Simulation summary

formula & space group & case & theory & remark & result & measured \\
\hline
SnSi8C & Cm & (010) surface, 5.6 Å film & SCAN & - & E$_{vac}$ − E$_{F}$ 4.81 eV & - \\
Ru$_{6}$ZnSi$_{5}$ & C2/m & arsenic-for-silicon substitution (site 1 of 3), 1/10 substitution & DFT (r2SCAN) & - & average DOS within approximately ±0.4 eV of the Fermi level 0.253 states/eV per atom & - \\
BaMnF$_{4}$ & Cmc2$_{1}$ & chromium-for-manganese substitution, 1/4 substitution & DFT (r2SCAN) & not the ground state & total spin moment per cell 19 Bohr magnetons; maximum local spin moment 4.394 Bohr magnetons & - \\
Sn$_{4}$Si$_{4}$CGe$_{7}$ & Pm & neutral tin vacancy (site 2 of 4), 32 atoms per supercell & hybrid DFT (HSE06) & - & average DOS within approximately ±0.4 eV of the Fermi level 0.186 states/eV per atom & - \\
HfTiNi$_{2}$Cu$_{2}$In$_{2}$ & P$\bar{4}$m2 & neutral titanium on the nickel site, 32 atoms per supercell & DFT (r2SCAN) & - & average displacement of first-nearest-neighbor atoms away from the defect site 0.019 Å; maximum host-atom displacement 0.101 Å & - \\
MgGa$_{2}$(0001) surface & P6$_{3}$/mmc & 10.2 Å thick film & hybrid DFT (HSE06) & doubtful: it includes the strain energy of another functional's geometry & surface formation energy 1.33 J/m² & - \\
KTaO$_{3}$(11$\bar{2}$0) surface & R$\bar{3}$ & 8.1 Å thick film & DFT (r2SCAN) & - & calculated electronic band gap 4.74 eV & bulk KTaO3 (Pm-3m): band gap = 3.5 eV (powder, diffuse reflectance) \\
Sn2Ge3S2Se3 & Cm & neutral Sn vacancy (next to 2 S and 4 Se), 50-atom cell & hybrid DFT (HSE06) & - & calculated widest DOS gap near the Fermi level E$_{F}$ 0.329 eV; calculated occupied-unoccupied gap 0.000 eV & - \\
BaMgF4 & Cmc21 & (010) surface, 21.9 Å film & HSE12 & - & EA 0.76 eV & - \\
Nb$_{4}$Ru$_{5}$Ir(001) surface & P$\bar{1}$ & 12.2 Å thick film & r²SCAN+SOC & - & surface formation energy 2.81 J/m² & - \\
3R-CaGe2 & R-3m & - & DFT-PBEsol & - & V/N 23.5 Å3/atom & - \\
half-Heusler TiNiGe & F$\bar{4}$3m & - & hybrid DFT (HSE06) & - & calculated electronic band gap 0.86 eV & - \\